DFT-PBEsol predicts that V3Ni (Pm-3n) has a ν_H of 0.295, a polycrystalline longitudinal sound velocity of 7.053 km/s, a transverse sound velocity v_t of the polycrystalline aggregate of 3.803 km/s and a Debye temperature from elastic constants of 548.5 K.

DFT (LDA) predicts that Ga₂OSc₆ (Fm3̄m) has a ν_H of 0.276, a polycrystalline longitudinal sound velocity of 5.845 km/s, a transverse sound velocity v_t of the polycrystalline aggregate of 3.250 km/s and a Debye temperature from elastic constants of 416.4 K.

hybrid DFT (HSE06) predicts that Br₂Cl₂Cs₂Mg (I4/mmm) (remark: doubtful) has a ν_H of 0.292, a transverse sound velocity v_t of the polycrystalline aggregate of 1.492 km/s and a Debye temperature from elastic constants of 152.6 K.

DFT (r2SCAN) predicts that MgCd3Te4 (P-43m) has a ν_H of 0.343, a polycrystalline longitudinal sound velocity of 3.355 km/s, a transverse sound velocity v_t of the polycrystalline aggregate of 1.639 km/s and a Debye temperature from elastic constants of 167.8 K.

EAM (force field) predicts that ZrFePd4 (F-43m) has a ν_H of 0.366, a polycrystalline longitudinal sound velocity of 5.341 km/s, a transverse sound velocity v_t of the polycrystalline aggregate of 2.452 km/s and a Debye temperature from elastic constants of 327.9 K.

DFT-PBEsol gives Rb2Al2Se3S (P1) a ν_H of 0.287, a polycrystalline longitudinal sound velocity of 2.771 km/s, a transverse sound velocity v_t of the polycrystalline aggregate of 1.515 km/s and a Debye temperature from elastic constants of 161.5 K.

DFT-PBEsol gives HfRhRuZr (F4̄3m) a ν_H of 0.388, a polycrystalline longitudinal sound velocity of 4.715 km/s, a transverse sound velocity v_t of the polycrystalline aggregate of 2.016 km/s and a Debye temperature from elastic constants of 264.6 K.

DFT (r2SCAN) predicts that Ge₃Mn₄SiSr₂ (Amm2) has a ν_H of 0.188, a polycrystalline longitudinal sound velocity of 4.925 km/s, a transverse sound velocity v_t of the polycrystalline aggregate of 3.053 km/s and a Debye temperature from elastic constants of 365.8 K.

DFT-PBEsol predicts that C₅Ca₄FeMn₂ (C2/m) has a ν_H of 0.306, a polycrystalline longitudinal sound velocity of 6.163 km/s, a transverse sound velocity v_t of the polycrystalline aggregate of 3.261 km/s and a Debye temperature from elastic constants of 432.4 K.

DFT-PBEsol gives Fe₂NiPd₅ (I4/mmm) a ν_H of 0.314, a polycrystalline longitudinal sound velocity of 5.421 km/s, a transverse sound velocity v_t of the polycrystalline aggregate of 2.823 km/s and a Debye temperature from elastic constants of 394.8 K.

DFT-PBEsol predicts that rocksalt CuO has a ν_H of 0.408, a polycrystalline longitudinal sound velocity of 5.993 km/s, a transverse sound velocity v_t of the polycrystalline aggregate of 2.359 km/s and a Debye temperature from elastic constants of 381.0 K. As measured, CuO (C2/c) has a Poisson's ratio of 0.31 (polycrystal, measured elastic data extrapolated to full density) and a Debye temperature of 390 K (calorimetric, low-temperature heat capacity).

DFT (r2SCAN) gives Nb₃Se (Pm3̄n) a ν_H of 0.297, a polycrystalline longitudinal sound velocity of 5.656 km/s, a transverse sound velocity v_t of the polycrystalline aggregate of 3.037 km/s and a Debye temperature from elastic constants of 393.2 K.